At the MACE-MPA-0+D3(BJ) (machine-learned potential) level, BaB2HfO6 (space group R-3) shows an atomic volume of 13.1 Å³ per atom. Experiment gives BaB2HfO6 (R3c) a volume of 13.00 Å³/atom (295 K, diffraction). According to vdW-DF-cx, CaSnTe$_{2}$ (space group P4/mmm) (remark: without LO-TO splitting) has an ω$_{max}$(Γ) of 163 cm⁻¹. According to r²SCAN+rVV10, CoPt3 (space group Pm-3m) (remark: doubtful: the run may have ended in a false, metastable or unconverged electronic or spin state) has a DOS near E$_{F}$ (about ±0.2 eV) of 1.365 states/eV per atom, a mean carrier speed at the Fermi energy of 3.034 10⁵ m/s, a spin polarization near the Fermi level of -57.06 % and a highest spin moment of any atom of 2.229 Bohr magnetons. Measurements on it find an ordered moment of 1.64 μB (for Co, polarized neutron diffraction). At the r2SCAN meta-GGA level, Al7P2As2Sb3 (space group R3m) shows a formation energy of -0.43 eV per atom. At the DFT (PBEsol) level, Mo$_{2}$N (space group I4$_{1}$/amd) shows an atomic volume of 11.7 Å³ per atom. In the lab, it shows a volume of 11.76 Å³/atom (diffraction). According to DFT (PBEsol), LiNbRuPb (space group F$\bar{4}$3m) (remark: without LO-TO splitting) has an ω$_{max}$(Γ) of 394 cm⁻¹. According to r2SCAN meta-GGA, CsKGe$_{2}$Sb$_{2}$ (space group P3m1) (at the lattice parameters of CsKGe$_{2}$As$_{2}$) has a computed direct band gap of 1.145 eV. According to r2SCAN meta-GGA, RuNi$_{3}$ (space group Pm$\bar{3}$m) (remark: doubtful) has a mean carrier speed at the Fermi energy of 2.538 10⁵ m/s. At the rev-vdW-DF2 level, Mg$_{2}$Sc$_{2}$S$_{3}$Te$_{2}$ (space group P$\bar{3}$m1) shows a formation energy of -1.29 eV per atom. According to mTASK, RhBiSe (space group P2$_{1}$3) (under 6 GPa pressure) has a computed direct band gap of 1.012 eV. At the OFR2 level, MnCu$_{2}$Sn (space group I4/mmm) (remark: not the ground state) shows a DOS near E$_{F}$ (about ±0.4 eV) of 0.425 states/eV per atom and a highest spin moment of any atom of 3.561 Bohr magnetons. In experiments on MnCu2Sn (Heusler, Fm-3m), the ordered moment is 4.1 μB (for Mn). At the HSE06 hybrid DFT level, Co$_{4}$Pd (space group R$\bar{3}$m) (remark: doubtful: it includes the strain energy of another functional's geometry) shows a formation energy of -0.05 eV per atom. According to PBEsol+DMFT, V2MoS2Se4 (space group P3m1) has a largest lasting magnetic moment of any d shell in the paramagnetic regime of 0.567 Bohr magnetons, a highest instantaneous on-site magnetic moment of the d electrons of 1.866 Bohr magnetons and an effective mass enhancement of 1.577. According to sX-LDA, C54 RuAl$_{2}$ (uniaxial strain ε = +2.4% along [010]) has a computed energy gap of 0.22 eV. Measurements on unstrained RuAl2 (Fddd) find a band gap of 0.3 eV (polycrystal, 95% dense, Arrhenius fit of resistivity above 500 K). At the SG4 level, RbInBiH (space group P3m1) shows a formation energy of -0.16 eV per atom. According to MACE-MPA-0 (machine-learned potential), Sr2ZrNi3Sb4 (space group P-4m2) has a formation energy of -0.55 eV per atom. At the DFT (PBEsol) level, NbVRu$_{3}$Si$_{2}$ (space group R3m) shows a DOS near E$_{F}$ (about ±0.2 eV) of 0.125 states/eV per atom. At the r2SCAN meta-GGA level, VGaGe (space group P3112) (remark: doubtful: it includes the strain energy of another functional's geometry) shows a formation energy of -0.15 eV per atom. According to PET-OMat-S (machine-learned potential), ScVFe2C (space group P4/mmm) has a formation energy of -0.11 eV per atom. According to HSE06 hybrid DFT, In$_{3}$Al$_{2}$P$_{3}$As$_{2}$ (space group R3m) (under 1 GPa pressure) has a computed direct band gap of 1.548 eV. At the BLYP level, Co$_{5}$Pd (space group P$\bar{3}$m1) shows a DOS near E$_{F}$ (about ±0.2 eV) of 1.087 states/eV per atom, a spin polarization near the Fermi level of -72.53 % and a highest spin moment of any atom of 1.800 Bohr magnetons. According to SevenNet-0 (machine-learned potential), FeIr$_{3}$Ga$_{2}$ (space group P4/mmm) ((110)-plane biaxial strain: +2%) has an E$_{strain}$ of 8.195 meV/atom and an average in-plane stress (σ$_{xx}$ + σ$_{yy}$)/2 (tensile > 0) of 4.375 GPa. According to PET-OMat-S (machine-learned potential), Nb$_{2}$W$_{3}$Sn (space group Cmmm) has a bulk elastic modulus of 208 GPa. At the r2SCAN meta-GGA level, La4In5Te13 (space group Pbam) shows a bulk elastic modulus of 46 GPa. According to PBEsol+D3, Ga8Se5S3 (space group P3m1) (at 0.5 GPa) has a computed direct band gap of 0.979 eV. At the HSE06 hybrid DFT level, Ta$_{2}$Nb$_{7}$ (space group C2/m) (under 2 GPa pressure) shows a DOS near E$_{F}$ (about ±0.2 eV) of 1.121 states/eV per atom. According to BLYP, YNi$_{3}$Al$_{2}$ (space group Cmmm) has a DOS near E$_{F}$ (about ±0.2 eV) of 0.755 states/eV per atom. At the WC level, ramsdellite TiO$_{2}$ ((100)-plane biaxial strain: +1%) shows a computed energy gap of 2.48 eV. In experiments on unstrained TiO2 (phase not stated), the band gap is 3.05 eV (at T above 800 K). According to DFT (PBEsol), PdFe (space group Pm$\bar{3}$m) (at the lattice parameters of CoFe) has an average nearest-neighbor distance of 2.433 Å and a mean bond length between the Pd site and its 8 nearest neighbours of 2.433 Å. At the rVV10 level, Na$_{2}$H$_{11}$PO$_{8}$ (space group Pmn2$_{1}$) (uniaxial strain ε = -1.5% along [100]) shows an atomic volume of 9.5 Å³ per atom. Experiment gives unstrained Na2H11PO8 (Pmn21) a volume of 9.72 Å³/atom (diffraction). At the PET-OMAD-S (machine-learned potential) level, PbHgSnS3 (space group P3m1) shows a C$_{11}$ of 65.17 GPa, a C$_{12}$ of 69.76 GPa, a C$_{13}$ of 52.87 GPa, a C$_{33}$ of 77.21 GPa and a C$_{44}$ of -7.77 GPa. According to DFT-LDA, Al$_{2}$Ga$_{2}$N$_{3}$As (space group P3m1) (uniaxial strain ε = -3.6% along [0001]) has a DOS near E$_{F}$ (about ±0.2 eV) of 0.083 states/eV per atom.